[r2SCAN] orthorhombic LiSi2N3 in Cmc21: magnetic moment = 0.00 Bohr magnetons per atom
[anisotropic Eliashberg theory in PBEsol] rhombohedral Zr2Nb3Mo in R-3m: Tc obtained by solving the anisotropic Eliashberg equations = 7.6 K
[Boltzmann equation in PET-MAD, on a structure that the potential relaxed and DFT didn't] tetragonal BaB2S4 in I422, temperature: 300: Tr(κL)/3 at room temperature (BTE, ML interatomic potential) = 9.51 W/mK, phonon thermal conductivity in the direction of highest conductivity at room temperature from Boltzmann transport calculations with an ML potential = 22.39 W/mK, κL along the lowest-κ direction at room temperature (MLIP, BTE) = 3.08 W/mK, MLIP-based Boltzmann-transport lattice thermal conductivity anisotropy (highest/lowest direction) at room temperature = 7.27, Tr(κL)/3 of the isotope-pure crystal at room temperature from the phonon Boltzmann equation with an ML interatomic potential = 9.88 W/mK, average phonon linewidth-to-frequency ratio at room temperature from the Boltzmann transport equation with a machine-learned interatomic potential = 1.7 %
[HSE06] ilmenite-type magnesium titanate: volume per atom = 10.2 Å3/atom; vs measured: volume 10.25 Å³/atom (diffraction)
[r2SCAN] jadeite (NaAlSi2O6): magnetic moment = 0.00 Bohr magnetons per atom
[r²SCAN+rVV10] RbTlCl in Cmcm: formation energy = -1.42 eV per atom
[r²SCAN+rVV10] cubic Cs2LiAlCl6 in Fm-3m: volume per atom = 24.9 Å3/atom
[PBEsol] rhombohedral Zr4CN3 in R-3m: logarithmically averaged phonon energy ħω_log = 34.1 meV, London magnetic penetration depth of the defect-free crystal = 35 nm, clean-limit coherence length = 160 nm, relative spread of the superconducting gap Δk across the Fermi surface = 45 %, λ⟨ω²⟩ = 1078 meV²
[HSE06] otavite (cadmium carbonate) in R-3c: calculated energy band gap = 4.67 eV
[PBEsol] trigonal Sc2InTi2N3 in P3m1: magnetic moment = 0.00 Bohr magnetons per atom
[r²SCAN with independent particles and HSE06's gap, at 589 nm] monoclinic Zn2MoO4(TeO3) in P21: Δn at 589 nm (for hν < direct Eg) = 0.030, refractive index n at 589 nm (below the direct band gap) = 2.05
[anisotropic Eliashberg theory in PBEsol] tetragonal Ba5SrPtHg2 in I4mm: Tc obtained by solving the anisotropic Eliashberg equations = 0.0 K